Simulation summary

At the PBE level, ZrTiSi2 [Pmm2, #25] (at 15 GPa) shows a mean atomic volume of 14.8 A^3/atom.
At the PBE level, Co2NiSi6 [Immm, #71] (at 5 GPa) shows a mean atomic volume of 12.6 A^3/atom.
At the r²SCAN+rVV10 level, In3AlP4 [P3m1, #156] shows a mean atomic volume of 24.1 A^3/atom.
According to SevenNet-0 (machine-learned potential), WMnZnAl9 [P-6m2] has a mean atomic volume of 15.8 A^3/atom.
According to PBEsol+U, MnAl [Pm-3m, #221] has a mean atomic volume of 12.4 A^3/atom.
At the PBE level, GeSb2Te4 [I-4m2] (at 4 GPa) shows a mean atomic volume of 30.3 A^3/atom.
At the PBEsol level, ε-CoSi (+1.2% biaxial strain in the (001) plane) shows a mean atomic volume of 10.7 A^3/atom.
At the PBE level, In2PAs [P3m1, #156] shows a mean atomic volume of 28.0 A^3/atom.
According to PBEsol, Sc2AgSnN4 [P-6m2] has a mean atomic volume of 13.7 A^3/atom.
According to r2SCAN, half-Heusler MgNiBi [F-43m] (at 3 GPa) has a mean atomic volume of 19.2 A^3/atom.
According to rigid-ion Morse (force field), SnO2 [Fd-3m, #227] (at 1.5 GPa) has a mean atomic volume of 28.4 A^3/atom. As measured, SnO2 (P42/mnm) at ambient pressure has a volume of 11.97 Å³/atom (diffraction).
At the vdW-DF level, RuIr [R-3m] shows a mean atomic volume of 14.6 A^3/atom.